Formula & Space group & System & Method & Remark & Result & measured \\
\hline
W-Ir-Ru compound W2IrRu & P4/mmm & - & PBEsol & without LO-TO splitting & highest zone-center phonon 221 cm⁻¹ & - \\
3R-WS2 & R3m & - & r2SCAN+D3(BJ) & - & lowest optical phonon at the zone centre (negative if imaginary) 299.8 cm⁻¹; mean lattice thermal conductivity at 300 K 132.4 W/(m K); lattice thermal conductivity across the c axis at 300 K 196.7 W/(m K); mean lattice thermal conductivity at 300 K with a single isotope of each element 183.7 W/(m K) & WS2 (P63/mmc): thermal conductivity 53 W/(m K) (bilayer), thermal conductivity 124 W/(m K) (in the basal plane, 295 K) \\
Ca2AlGaO5 (calcium aluminum gallium oxide) & Cm & - & MN15 & - & computed band gap 6.46 eV & - \\
WC-type NbN & P-6m2 & at 5 GPa & TM & - & density of states within about 0.2 eV of the Fermi level 0.103 states/eV per atom & - \\